CaBr2 (space group R-3m, no. 166) was studied in rev-vdW-DF2, where its average volume per atom equals 32.3 A^3/atom. Experimentally, CaBr2 (Pnnm) has a volume of 32.74 Å³/atom (diffraction).
Within r2SCAN+D3(BJ), C20H10N2 (space group P-1, no. 2) is found to have a frequency of the lowest Γ-point optical mode (negative values denote imaginary frequencies) of 36.28 1/cm.